{"formula": "Ti₃HfSi₂Ge₂", "sg": "Pm, #6", "case": "P = 4.5 GPa", "xc": "MACE-MPA-0 (machine-learned potential)", "atomic volume [A^3/atom]": 15.5}
{"formula": "NbTaO₅", "sg": "P2/m, #10", "xc": "DFT-r2SCAN", "atomic volume [A^3/atom]": 12.3}
{"formula": "TaSi₅C₆", "sg": "P3m1, #156", "case": "biaxial ε∥ = -1.6%, (112̄0) plane", "xc": "DFT-r2SCAN", "atomic volume [A^3/atom]": 10.7}
{"formula": "CrTiSr₂O₆", "sg": "P4/mmm, #123", "xc": "MACE-MPA-0 (machine-learned potential)", "atomic volume [A^3/atom]": 12.1}
{"formula": "Ti₂TaBa₃O₉", "sg": "P4/mmm, #123", "case": "+3% uniaxial deformation along [110]", "xc": "MACE-MPA-0 (machine-learned potential)", "atomic volume [A^3/atom]": 13.8}
{"formula": "LuYTa2O8", "sg": "P2", "xc": "DFT-PBE", "atomic volume [A^3/atom]": 12.5}
{"formula": "CaZn2Sb2", "sg": "P-3m1", "xc": "PET-MAD-S 1.6 (machine-learned potential)", "atomic volume [A^3/atom]": 25.5, "expt.": "volume = 25.50 Å³/atom (diffraction)"}
{"formula": "YTaO4", "sg": "P-4m2", "xc": "SevenNet-l3i5+D3(BJ) (machine-learned potential)", "atomic volume [A^3/atom]": 11.3, "expt.": "YTaO4 (P2/c): volume = 12.25 Å³/atom (diffraction)"}